Calculations on ZnAl4As4S [R3m] ((0001) in-plane biaxial strain of +2.4%) with r²SCAN (remark: without LO-TO splitting) yield a highest phonon wavenumber at q = 0 (without LO–TO splitting) of 447 cm⁻¹.
With PET-OMAD-S (machine-learned potential), we obtain for hexagonal close-packed Al (remark: without LO-TO splitting) a highest phonon wavenumber at q = 0 (without LO–TO splitting) of 306 cm⁻¹.
Calculations on SiS2 [Pna21] ((001) in-plane biaxial strain of +1.5%) with HISS (remark: without LO-TO splitting) yield a highest phonon wavenumber at q = 0 (without LO–TO splitting) of 597 cm⁻¹. Experiment gives unstrained SiS2 (bulk chain structure of edge-sharing tetrahedra, Ibam) a highest zone-centre phonon of 630 cm⁻¹ (Raman).
Calculations on CrCu2Pd [P4/mmm] with r²SCAN (remark: without LO-TO splitting) yield a highest phonon wavenumber at q = 0 (without LO–TO splitting) of 249 cm⁻¹.
With rVV10, we obtain for PtNO2F6 [Cmmm] (at p = 1.5 GPa) (remark: without LO-TO splitting) a highest phonon wavenumber at q = 0 (without LO–TO splitting) of 2315 cm⁻¹.
Calculations on Ta9Sn2Pb [C2/m] ((100) in-plane biaxial strain of -2.4%) with r²SCAN (remark: without LO-TO splitting) yield a highest phonon wavenumber at q = 0 (without LO–TO splitting) of 216 cm⁻¹.
With HSE12+SOC, we obtain for KAgZrF6 [P312] (remark: without LO-TO splitting) a highest phonon wavenumber at q = 0 (without LO–TO splitting) of 574 cm⁻¹.
With optB88-vdW, we obtain for ZrTe [P4/nmm] ((001) in-plane biaxial strain of -1.2%) (remark: without LO-TO splitting) a highest phonon wavenumber at q = 0 (without LO–TO splitting) of 199 cm⁻¹.
With r²SCAN, we obtain for Pt2B [P63/mmc] ([0001]–[11-20] shear strain: +1.12%) (remark: without LO-TO splitting) a highest phonon wavenumber at q = 0 (without LO–TO splitting) of 517 cm⁻¹.
With PBEsol, we obtain for Sr2OsGa [R3m] (remark: without LO-TO splitting) a highest phonon wavenumber at q = 0 (without LO–TO splitting) of 243 cm⁻¹.
Calculations on Zr6NiGa2 [P-62m] with r²SCAN (remark: without LO-TO splitting) yield a highest phonon wavenumber at q = 0 (without LO–TO splitting) of 219 cm⁻¹.
Calculations on NbSbP2O10 [P4mm] with r²SCAN (remark: without LO-TO splitting) yield a highest phonon wavenumber at q = 0 (without LO–TO splitting) of 1175 cm⁻¹.
With r²SCAN, we obtain for BeAg2SnS4 [I-4] (remark: without LO-TO splitting) a highest phonon wavenumber at q = 0 (without LO–TO splitting) of 504 cm⁻¹.
With PET-OMAD-S (machine-learned potential), we obtain for CuAsN2 [I-42d] (remark: without LO-TO splitting) a highest phonon wavenumber at q = 0 (without LO–TO splitting) of 694 cm⁻¹.
Calculations on Co2NiSn2 [R3m] with HSE06 (remark: without LO-TO splitting) yield a highest phonon wavenumber at q = 0 (without LO–TO splitting) of 244 cm⁻¹.
Calculations on BaSr2O3 [Immm] with rigid-ion Morse (force field) (remark: without LO-TO splitting) yield a highest phonon wavenumber at q = 0 (without LO–TO splitting) of 503 cm⁻¹.
Calculations on NaAu2Cl3 [I4/mmm] with PET-OMat-S (machine-learned potential) (remark: doubtful: it relaxed to a cell whose proportions differ from the given one's by over 8%; without LO-TO splitting) yield a highest phonon wavenumber at q = 0 (without LO–TO splitting) of 328 cm⁻¹.
With rVV10, we obtain for Sn2ZrS4Te2 [P3m1] (remark: without LO-TO splitting) a highest phonon wavenumber at q = 0 (without LO–TO splitting) of 303 cm⁻¹.
Calculations on BaY2O4 [Fd-3m] with HISS+SOC (remark: without LO-TO splitting) yield a highest phonon wavenumber at q = 0 (without LO–TO splitting) of 586 cm⁻¹.
Calculations on Nb2W3Ta4 [P-3m1] (constrained to the Nb2W3Mo4 lattice) with SevenNet-0 (machine-learned potential) (remark: without LO-TO splitting) yield a highest phonon wavenumber at q = 0 (without LO–TO splitting) of 190 cm⁻¹.
Calculations on La2AsTe [R-3m] ((11-20) in-plane biaxial strain of +0.5%) with r²SCAN (remark: without LO-TO splitting) yield a highest phonon wavenumber at q = 0 (without LO–TO splitting) of 169 cm⁻¹.
With PET-OMAD-S (machine-learned potential), we obtain for Mg2ScSn [P4/mmm] (remark: without LO-TO splitting) a highest phonon wavenumber at q = 0 (without LO–TO splitting) of 261 cm⁻¹.
With PET-OMAD-S (machine-learned potential), we obtain for Mg6Si2N [Fm-3m] (remark: without LO-TO splitting) a highest phonon wavenumber at q = 0 (without LO–TO splitting) of 547 cm⁻¹.
With PET-OMat-S (machine-learned potential), we obtain for LuZr3In2 [P-3m1] (remark: without LO-TO splitting) a highest phonon wavenumber at q = 0 (without LO–TO splitting) of 180 cm⁻¹.
Calculations on ordered SrZn0.75Hg0.25As [P1] with MACE-MPA-0 (machine-learned potential) (remark: without LO-TO splitting) yield a highest phonon wavenumber at q = 0 (without LO–TO splitting) of 173 cm⁻¹.
Calculations on SbO2F [Cc] with r2SCAN+D3(BJ) (remark: without LO-TO splitting) yield a highest phonon wavenumber at q = 0 (without LO–TO splitting) of 896 cm⁻¹.
Calculations on monoclinic AgCNS (at p = 16 GPa) with r²SCAN (remark: without LO-TO splitting) yield a highest phonon wavenumber at q = 0 (without LO–TO splitting) of 2231 cm⁻¹. In the lab, AgCNS (C2/c) at ambient pressure shows a highest zone-centre phonon of 2150 cm⁻¹ (powder, Raman).
Calculations on SnTe2 [P63/mmc] with LDA (remark: without LO-TO splitting) yield a highest phonon wavenumber at q = 0 (without LO–TO splitting) of 138 cm⁻¹.
Calculations on PtTe2 [P-3m1] (+1% uniaxial strain along [11-20]) with r²SCAN (remark: without LO-TO splitting) yield a highest phonon wavenumber at q = 0 (without LO–TO splitting) of 168 cm⁻¹.
Calculations on ordered GaP0.2As0.8 [I-4m2] ((001) in-plane biaxial strain of -1.6%) with HSE06 (remark: without LO-TO splitting) yield a highest phonon wavenumber at q = 0 (without LO–TO splitting) of 371 cm⁻¹.
With PBEsol, we obtain for BaAu2SiTe3Se [P1] (-1.6% [100] uniaxial strain) (remark: without LO-TO splitting) a highest phonon wavenumber at q = 0 (without LO–TO splitting) of 378 cm⁻¹.
With r²SCAN, we obtain for BeHg2Se2Te [Imm2] (remark: without LO-TO splitting) a highest phonon wavenumber at q = 0 (without LO–TO splitting) of 485 cm⁻¹.